r2SCAN meta-GGA gives Pb substituting for Al (Pb_Al) (next to 2 Al and 6 Au) in La2Au7Al3 (No. 10) (site fraction 1/6) a unit-cell parameter a of 5.824 Å, a unit-cell parameter b of 4.548 Å, a cell length c of 9.426 Å, a mean distance between the dopant and its 8 nearest neighbours of 3.001 Å and a relative change in mean atomic volume of 3.009 %.
HSE06 hybrid DFT gives a (010)-cut slab of Ba5ZnIn2 (about 7 Å thick, orientation given in the ordered crystal's axes, with calcium in place of the outermost barium) an electron work function of 2.78 eV.
SevenNet-0 (machine-learned potential) predicts that Hf2CBi (No. 194) has a heat of formation of -0.70 eV per atom.
r2SCAN meta-GGA predicts that a neutral H interstitial in La3MnGaS7 (P63) (24-atom cell) (remark: not the ground state) has a net spin magnetic moment per cell of 9 Bohr magnetons and a largest single-site spin moment (m_max) of 4.230 Bohr magnetons.
HSE12s predicts that lonsdaleite silicon has a calculated energy band gap of 0.93 eV. When it is measured, the band gap is 1.2 eV (4-layer polytype, optical transmission).
BEEF-vdW gives Ti5Si (100) (No. 65) (9.8-Å-thick slab) a calculated energy band gap of 0.00 eV.
HSE06 hybrid DFT gives the (010) surface of AgGa2Al3 (C2/m) (4.3 Å film) a calculated energy band gap of 0.00 eV.
GGA-PBEsol gives a neutral Ta vacancy defect (v_Ta) (site 2 of 3) in Ta3CrAl2C2 (No. 156) (32-atom supercell) a DOS within ~0.4 eV of E_F of 0.464 states/eV per atom.
HSE06 hybrid DFT gives TiSi3O8 (No. 143) a calculated largest energy gap near the Fermi level of 6.127 eV and a calculated highest occupied to lowest unoccupied eigenvalue gap of 6.127 eV.
r2SCAN meta-GGA gives Si substituting for Sb (Si_Sb) in Pd2InSb (No. 187) (site fraction 1/8) an energy of substitution of 0.44 eV.
HSE06 hybrid DFT predicts that Hg2SiTe4 (101) (No. 121) (5.6-Å-thick slab) has a calculated E_g^dir of 2.313 eV.
PBEsol+D3(BJ) predicts that ordered In0.2Ga0.8P0.2As0.8 (010) (No. 44) (8.1-Å-thick slab) has a calculated energy band gap of 0.98 eV.